Calculated properties

HSE06 predicts that Ca2Ni3ZnSi4 [C222] has a N(E) within ~0.4 eV of E$_{F}$ of 0.329 states/eV per atom.
r2SCAN predicts that the (100) surface of BaYBi [I4/mmm] (4.9 Å film) has a N(E) within ~0.2 eV of E$_{F}$ of 1.470 states/eV per atom.
LDA predicts that the (100) surface plane of Ir$_{3}$Zn [Imm2] (6.8 Å film) has a vacuum work function of 4.75 eV.
WC gives InAlAsSb [Pmmn] a N(E) within ~0.4 eV of E$_{F}$ of 0.394 states/eV per atom.
r2SCAN predicts that a $\mathrm{P_{N}}$ center (6-fold site) in Mg$_{3}$MnN$_{3}$ [Cmcm] (1 in 12) has a theoretical widest gap in the density of states around E$_{F}$ of 0.480 eV and a theoretical HOMO-LUMO energy gap ΔE$_{HL}$ of 0.480 eV.
HSE06 gives the (110) surface of Rb2VF2Cl4 [C2/m] (22.4 Å film) an E$_{vac}$ − E$_{CBM}$ of 4.48 eV.
HSE06 predicts that the (110) surface plane of NbWMo$_{3}$ [I4mm] (6.7 Å film) has a N(E) within ~0.2 eV of E$_{F}$ of 0.812 states/eV per atom.
PBEsol gives TiPdGe [P$\bar{6}$m2] a heat of formation of -0.71 eV atom⁻¹.
WC predicts that a $\mathrm{V_{Ba}}^{0}$ center (14-fold site) in Ba$_{4}$SrGaAl$_{5}$ [P$\bar{6}$m2] (33-atom cell, from the pure elements) (remark: doubtful: it includes the strain energy of another functional's geometry) has a defect formation energy of 1.91 eV.
HSE06 predicts that a $\mathrm{Cd_{Hg}}$ center in HgZnS$_{2}$ [P$\bar{4}$m2] (1 in 8) has a theoretical widest gap in the density of states around E$_{F}$ of 1.649 eV and a theoretical HOMO-LUMO energy gap ΔE$_{HL}$ of 1.649 eV.
MEAM (force field) predicts that Mg$_{2}$Y [I4$_{1}$/amd] has an atomic volume of 25.4 Å3/atom. As measured, Mg2Y (P63/mmc) has a volume of 25.47 Å³/atom (diffraction).
PBEsol gives SrMg$_{2}$PtGa [I4mm] a lowest zone-center optical phonon frequency (negative if imaginary) of 80.27 cm^-1.